Crystal; Space group; System; experimental value; Theory; Result
4H-Au; P63/mmc; -; Au (Fm-3m): volume 16.88 Å³/atom (293 K, diffraction); optB86b-vdW; mean atomic volume 17.5 Å^3/atom
NaCl-type strontium sulfide; -; -1% uniaxial deformation along [001]; -; GGA-PBEsol; "hole conductivity effective mass (directional harmonic mean) 0.499 m_e; G_Hill 35.13 GPa; isotropic Young's modulus in the Voigt–Reuss–Hill (VRH) scheme 86.90 GPa; E_strain 1.048 meV atom⁻¹; uniaxial normal stress (compression negative) -1.253 GPa"